Calculated properties

When Ba2LaRuO6 [#2] (at 16 GPa) is calculated with AM05 (remark: not the ground state), the maximum local spin moment is 1.846 μ_B. In the lab, Ba2LaRuO6 (P-1) at ambient pressure shows an ordered moment of 1.96 μB (powder, for Ru, neutron diffraction). When WVC [#164] is calculated with PET-MAD-S 1.6 (machine-learned potential), the bulk modulus is 268 GPa. When ordered Ge0.6Si0.4 [#166] is calculated with PET-OMat-S (machine-learned potential), the ΔHf is 0.02 eV atom⁻¹. We ran r2SCAN meta-GGA on Hf3TaP [Pm-3m] and found that its ΔHf is -0.06 eV atom⁻¹. When ordered InP0.4Sb0.6 [#44] is calculated with HISS+SOC, the calculated bandgap energy is 0.46 eV. We ran DFT (PBEsol) on ZrAuCu4 [P6/mmm] and found that its lowest zone-center optical phonon frequency (negative if imaginary) is 61.08 cm⁻¹. When ZrVSn [P4/nmm] is calculated with r2SCAN meta-GGA, the DOS near EF (about ±0.2 eV) is 0.497 states/eV per atom, the unscreened plasma energy averaged over polarisation directions is 3.400 eV, the in-plane Drude plasma frequency is 3.792 eV, the c-axis Drude plasma frequency is 2.432 eV, the direction-averaged ρλ is 18.51 10⁻¹⁶ Ω m² and the basal-plane ρλ is 15.22 10⁻¹⁶ Ω m². We ran r2SCAN+rVV10 on Zr2AuZn [#65] and found that its ΔHf is -0.40 eV atom⁻¹. We ran EAM (force field) on Ta2FeCoPt4 [#65] and found that its cell volume per atom is 14.5 Å3/atom. When SrFe2P2 [#139] is calculated with PET-OMAD-S (machine-learned potential), the cell volume per atom is 15.8 Å3/atom. We ran DFT (PBEsol) on FrLi3S2 [#164] and found that its lowest zone-center optical phonon frequency (negative if imaginary) is -68.75 cm⁻¹, its one-third of the trace of the high-frequency dielectric tensor is 3.079, its zero-frequency electronic refractive index (directional average) is 1.755 and its refractive index difference ne − no is -0.065. We ran r2SCAN meta-GGA on HfIrCuSn [I-4m2] (remark: doubtful: the gap is so narrow that the bands may be inverted) and found that its mh* (harmonic average over directions) is 0.415 m₀.